hybrid DFT (HSE06) predicts that W2B (I4/mcm) (at 3 GPa) has a volume of 12.1 Å³/atom. In experiments on W2B (I4/mcm) at ambient pressure, the volume is 12.26 Å³/atom (diffraction).

DFT (r2SCAN) predicts that Ca3CdZn3 (Imm2, #44) has a volume of 25.3 Å³/atom.

DFT (r2SCAN) gives CdSZnZr4 (P-1, #2) a volume of 20.5 Å³/atom.

PET-OMat-S+D3(BJ) (machine-learned potential) gives Hf2S7SeZr2 (Cm, #8) (pressurized to 8 GPa) a volume of 19.7 Å³/atom.

DFT-PBEsol gives Cs4MoS4 (P-43m, #215) a volume of 35.9 Å³/atom.

hybrid DFT (HSE06) gives CaCl6Hf (R-3, #148) a volume of 27.9 Å³/atom.

DFT (r2SCAN) gives spinel-type Li2MoO4 a volume of 10.6 Å³/atom. Measurements on Li2MoO4 (R-3) find a volume of 13.49 Å³/atom (150 K, diffraction).

DFT-PBEsol predicts that Co4FePd (Cm, #8) has a volume of 11.4 Å³/atom.

DFT (r2SCAN) predicts that Al2In3PSb4 (C2, #5) has a volume of 30.6 Å³/atom.

DFT (r2SCAN) gives Bi3Cd4Cs (P4/mmm, #123) a volume of 34.3 Å³/atom.

DFT (r2SCAN) predicts that AuF6P (Fm-3m, #225) has a volume of 17.8 Å³/atom.

DFT-PBEsol predicts that Ge2HfNb (P-6m2, #187) (pressurized to 5 GPa) has a volume of 17.9 Å³/atom.